Simulation summary

hafnium triselenide in P2₁/m
functional: v2-sregTM
calculated band gap: 0.49 eV
experiment: optical gap 1.02 eV (ZrSe3 type, diffuse reflectance spectroscopy)

wurtzite zinc telluride, -2.4% (10-10) biaxial strain
functional: mBJ
calculated band gap: 2.24 eV
experiment: ZnTe (P63mc): band gap 2.3 eV (nanostructure, micro-photoluminescence of single nanowires at room temperature)